DFT results

| formula | space group | case | theory | atomic volume [Å³ per atom] | expt. |
|---|---|---|---|---|---|
| chalcopyrite ZnSiSb2 | - | - | r2SCAN meta-GGA | 27.4 | - |
| beta-hafnium nitride bromide | - | - | rev-vdW-DF2 | 18.5 | HfNBr (Pmmn): volume 21.12 Å³/atom (diffraction) |
| cubic tantalum dihydride | Fm-3m | - | r2SCAN meta-GGA | 7.7 | - |
| trigonal InCdLiS2 | P3m1 | - | HSE06 hybrid DFT | 24.2 | - |
| trigonal PdTeSe | P-3m1 | - | r2SCAN+rVV10 | 22.2 | - |
| cubic LuRa2AsO6 | Fm-3m | - | r2SCAN meta-GGA | 14.0 | - |
| tetragonal hafnium silicon telluride | P4/nmm | - | r2SCAN meta-GGA | 23.0 | volume 21.84 Å³/atom (diffraction) |
| monoclinic ReMoTe2 | Pm | - | r2SCAN+rVV10 | 26.8 | - |
| NaAlF4 | Pnc2 | - | r2SCAN meta-GGA | 11.4 | NaAlF4 (Cmcm): volume 11.86 Å³/atom (293 K, diffraction) |
| cubic BeRb2F6 | Fm-3m | - | r2SCAN meta-GGA | 16.2 | - |
| L12 AlCu3 | - | - | DFT (PBEsol) | 12.0 | - |
| monoclinic Al2Mo3Si4 | C2 | - | r2SCAN meta-GGA | 13.9 | - |
| YInSiO5 | C2/c | - | r2SCAN meta-GGA | 12.8 | - |
| cubic Al3CuMgSb4 | P-43m | - | r2SCAN+rVV10 | 27.2 | - |
| monoclinic PbLiPO4 | Cc | - | DFT (PBEsol) | 13.3 | PbLiPO4 (Pna21): volume 12.91 Å³/atom (diffraction) |
| cubic Al14Ti2CaSi6 | Fd-3m | - | DFT (PBEsol) | 16.0 | - |
| monoclinic Ga4Ni3Na6K2 | C2/m | - | r2SCAN+rVV10 | 29.8 | - |
| tetragonal GaNaSe2 | I-42d | - | r2SCAN+rVV10 | 25.8 | - |
| hexagonal Al3Ga2Mo | P6322 | - | r2SCAN meta-GGA | 15.2 | - |
| triclinic PbBi6O20P4 | P-1 | - | r2SCAN+rVV10 | 13.5 | volume 13.91 Å³/atom (293 K, diffraction) |
| orthorhombic CdHSCl | Pmn21 | - | r2SCAN meta-GGA | 19.7 | - |
| tetragonal Ni2CaGe2 | I4/mmm | - | r2SCAN meta-GGA | 16.4 | - |
| orthorhombic InPd2K | Pnma | NSP calculation | r2SCAN meta-GGA | 23.5 | - |
| rhombohedral BiAgO2 | R-3m | - | r2SCAN meta-GGA | 18.4 | - |
| monoclinic MgTl2Si3Se8 | C2/c | - | r2SCAN+rVV10 | 27.2 | - |
| trigonal sodium hexafluoroaluminate | P-31c | - | r2SCAN+rVV10 | 12.6 | Na3AlF6 (P21/c): volume 11.72 Å³/atom (diffraction) |
| monoclinic molybdenum difluoride dioxide | Cc | - | r2SCAN meta-GGA | 15.3 | - |
| LiCu5Be(BF4)F12 | P-1 | - | r2SCAN+rVV10 | 10.9 | - |
| tetragonal ZrScN2 | I41/amd | - | r2SCAN meta-GGA | 11.7 | - |
| tetragonal Fe2CaP2 | I4/mmm | - | r2SCAN meta-GGA | 16.0 | volume 14.84 Å³/atom (diffraction) |
| rock-salt SnS | Fm-3m | - | r2SCAN meta-GGA | 24.5 | volume 24.39 Å³/atom (diffraction) |
| monoclinic Sn2Na2S3 | C2/m | - | HSE06+D3 | 24.3 | - |